Calculated properties

* orthorhombic HfO2 (hafnium oxide) in Pnma: r²SCAN mean atomic volume 11.7 Å³/atom; vs observed: HfO2 (P21/c): volume = 11.53 Å³/atom (diffraction)
* rhombohedral ordered BeSe0.5S0.5 in R3m, temperature: 300: Boltzmann equation in PET-MAD, on a structure that the potential relaxed and DFT didn't off-diagonal share of the lattice thermal conductivity at 300 K in an MLIP-based BTE calculation 0.22 %, MLIP-BTE ratio of four-phonon to total scattering for heat-conducting modes at T = 300 K 4.5 %, Λ50 at 300 K (phonon BTE, MLIP) 144.4 nm, lattice thermal conductivity κa at 300 K (Boltzmann transport, ML potential) 83.89 W m⁻¹ K⁻¹, κ_lat along the b axis at 300 K from the phonon Boltzmann equation with a machine-learned potential 83.89 W m⁻¹ K⁻¹, lattice thermal conductivity along [001] at 300 K obtained by solving the BTE with MLIP force constants 54.23 W m⁻¹ K⁻¹